compound  space group  system  method  remark  result  experiment
NiPtO<sub>3</sub>  #148  (11-20) surface plane, 5.1 Å thick film  AM05  not the ground state; doubtful  workfunction 6.45 eV  -
Y<sub>2</sub>Au<sub>2</sub>Si<sub>3</sub>  #11  neutral Si vacancy (VSi) (3-fold site), 28-atom simulation cell  vdW-DF2  -  electronic density of states near the Fermi level (within about 0.4 eV) 0.330 states/eV per atom  -
BaPt<sub>2</sub>Ga<sub>2</sub>  #139  neutral Ga vacancy (VGa), 25-atom simulation cell  PBEsol  -  electronic density of states near the Fermi level (within about 0.4 eV) 0.510 states/eV per atom  -
K2O  P-3m1  -  SevenNet-0+D3(BJ) (machine-learned potential)  doubtful: it relaxed to a cell whose proportions differ from the given one's by over 8%  atomic volume 30.7 A^3/atom  K2O (Fm-3m): volume = 22.22 Å³/atom (diffraction)
TiGeO<sub>4</sub>  #12  (110) surface plane, 3.5 Å thick film  r²SCAN  -  specific surface energy 0.62 J/m2  -
full-Heusler Sr<sub>2</sub>AuBi  -  (110) surface plane, 5.6 Å thick film  r²SCAN  -  specific surface energy 0.53 J/m2  -
Hf<sub>2</sub>TiSiC<sub>4</sub>  #156  -  vdW-DF3-opt1  -  directional harmonic mean hole mass ⟨1/m<sub>h</sub>*⟩⁻¹ 3.083 mₑ  -
MgGa<sub>2</sub>Te<sub>4</sub>  #166  isolated sheet, number of layers: 1  HISS  -  calculated band gap 1.21 eV  -
cubic Mg<sub>2</sub>Ge  -  Ti substituting for Mg (TiMg), site fraction 1/32  DSH  -  total spin moment m<sub>s</sub> of the cell 2 μB; maximum site-projected spin moment 0.905 μB  -
Ca<sub>4</sub>Cu  #2  neutral Ca vacancy (VCa) (10-fold site), 30-atom simulation cell  r²SCAN  doubtful: the result may have an error that comes from the set-up or the analysis  average outward relaxation of the first-neighbor shell around the defect 0.328 Å  -
CdZn<sub>6</sub>Se<sub>7</sub>  #160  neutral Zn vacancy (VZn) (site 5 of 6), 42-atom simulation cell  r²SCAN  -  average outward relaxation of the first-neighbor shell around the defect -0.079 Å; largest host-atom relaxation distance 0.112 Å  -
Ca<sub>2</sub>RhN<sub>2</sub>  #139  -  optB88-vdW  -  C<sub>33</sub> 235.7 GPa; C<sub>44</sub> 44.72 GPa; Poisson's ratio from the Hill-averaged bulk and shear moduli 0.275; longitudinal sound speed in the polycrystalline material 5.919 km s⁻¹; transverse acoustic velocity v<sub>T</sub> in polycrystalline form 3.300 km s⁻¹; elastic-constant Debye temperature T<sub>D</sub> 434.5 K  -
Mg2AuAg  Fm-3m  (110) surface, 6.9 Å film  EAM (force field)  -  specific surface energy 0.72 J/m2  -
NaAg<sub>2</sub>AsO<sub>4</sub>  #121  (100) surface plane, 7.4 Å thick film  HISS  -  calculated minimum direct band gap 2.967 eV  -
GdTlS2  R-3m  neutral Cu interstitial, 28-atom cell  r²SCAN  doubtful  total spin moment m<sub>s</sub> of the cell 49.78 μB; maximum site-projected spin moment 7.040 μB  -
Ca<sub>2</sub>AlGeAs  #11  (010) surface plane, 12.7 Å thick film  HSEsol  -  calculated band gap 0.96 eV  -